Task: estimate the PBE+D4 result for monoclinic In₂TeSe [Cm] (-1.6% uniaxial strain along [100]).
Answer: computed direct gap E_g,dir 0.281 eV

Q: What does HSE06+D3(BJ) give for hexagonal BaHgPbSe₃ [P6̄]?
A: The computed direct gap E_g,dir is 1.674 eV.

Q: What does DFT (PBEsol) give for tetragonal Cu₂GaAlTe₄ [I4̄]?
A: The computed direct gap E_g,dir is 0.666 eV.
As measured, Cu2GaAlTe4 (alloy, I-42d) has a band gap of 1.65 eV (film, optical absorption).

Task: estimate the PBEsol+U result for γ-cuprous iodide [F4̄3m].
Answer: computed direct gap E_g,dir 1.905 eV
In the lab, it shows a band gap of 3.12 eV (γ, zincblende, direct).

Task: estimate the DFT (PBEsol) result for orthorhombic barium titanium oxide (BaTiO₃) [C222₁].
Answer: computed direct gap E_g,dir 2.154 eV
As measured, BaTiO3 (tetragonal, P4mm) has a smallest direct gap of 3.13 eV (single crystal, 298 K, from k^2 extrapolation, optical absorption edge).

Q: What does HSE06@PBE give for monoclinic Mg₂ZnCl₆ [C2/m] (+2% biaxial strain in the (001) plane, other dimensions held)?
A: The computed direct gap E_g,dir is 5.951 eV.

Task: estimate the r2SCAN meta-GGA result for α-quartz silicon dioxide.
Answer: computed direct gap E_g,dir 6.877 eV
Experiment gives SiO2 (P42/mnm) an optical gap of 8.75 eV (single crystal, 290 K, optical absorption threshold).

Task: estimate the HSE06 hybrid DFT result for rhombohedral Sc₃Ga₃WO₁₂ [R3] (on the lattice of In3Ga3WO12).
Answer: computed direct gap E_g,dir 4.694 eV